DFT results

Formula & Space group & Functional & Remark & Computed energy gap [eV] & measured \\
\hline
ScMoB2O6 & R-3, rhombohedral & HSE & - & 3.7 & - \\
BeThO3 (beryllium thorium oxide) & Pm-3m, cubic & r2SCANh & - & 4.0 & - \\
Zn2P2S & I-4m2, tetragonal & r2SCANh & - & 2.4 & - \\
Ba2CeO4 (barium cerium oxide) & P-62m, hexagonal & HSE & - & 3.9 & - \\
Ca3Mn2P4 (calcium manganese phosphide) & C2/m, monoclinic & HSE & - & 0.3 & - \\
Ca2PtO4 (calcium platinum oxide) & Pbca, orthorhombic & HSE & - & 2.4 & - \\
InScSeS & R3m, rhombohedral & HSE06+D3 & - & 0.5 & - \\
Na6Be3B4O12 & R3c, rhombohedral & DD-RSH-CAM & - & 8.0 & - \\
tin hexathiohypodiphosphate (Sn2P2S6) & Cmc2_1, orthorhombic & HSEsol & - & 1.5 & - \\
stannic fluoride (SnF4) & I4/mmm, tetragonal & HSE & - & 5.4 & - \\
CaRhIn4 & Pmma & r²SCAN & - & 0.0 & - \\
α-zirconium tungstate & - & r²SCAN & - & 4.2 & band gap = 4.0 eV \\
GaAl(H2S)BrCl5·H2O & P1, triclinic & HSE & - & 5.3 & - \\
Ga6Sr4O12Te & I-43m, cubic & HSE & - & 3.1 & - \\
fergusonite samarium orthoniobate & - & an optimally tuned hybrid & 4f levels left out & 5.8 & band gap = 4.95 eV (monoclinic fergusonite, powder, UV-vis diffuse reflectance) \\
Ta-Re-Ru compound Ta4ReRu & Cmmm, orthorhombic & r²SCAN & - & 0.0 & - \\